DFT results

* MoRu2Ni in P4/mmm, +1.6% uniaxial strain along [100]: HSE12 mean density of states in a window of roughly ±0.2 eV centred on EF 0.329 states/eV per atom, average vF 8.211 10⁵ m/s
* Mn₃V₄ in No. 166: MACE-MPA-0 (machine-learned potential) K0 206 GPa
* N in P21, at 4 GPa: B1WC theoretical lowest direct band-gap energy E_dir 8.279 eV [measured: N2 (Pa-3): optical gap 8.5 eV (film, 6 K, VUV absorption)]
* Br₃OP in No. 39: HSE06+D3 theoretical lowest direct band-gap energy E_dir 4.642 eV
* ordered Sn₃.₅Si₀.₅Pb₃ in No. 160: DFT-LDA (remark: doubtful: it includes the strain energy of another functional's geometry) formation energy per atom 0.21 eV atom⁻¹
* Ba₃N₂ in No. 164: PET-OMat-S (machine-learned potential) formation energy per atom -0.39 eV atom⁻¹ [measured: Ba3N2 (phase not stated): formation enthalpy -364 kJ/mol (298 K)]
* C₅FeSe₅ in No. 15: HISS theoretical lowest direct band-gap energy E_dir 2.648 eV
* CuO₅PZr in No. 15: r²SCAN calculated density 4.209 g/cm^3, mean distance to the closest neighbouring atom 1.679 Å, cell parameter a 7.656 Å, lattice parameter b 8.066 Å, unit cell dimension c 7.758 Å, β (conventional cell) 118.9 degrees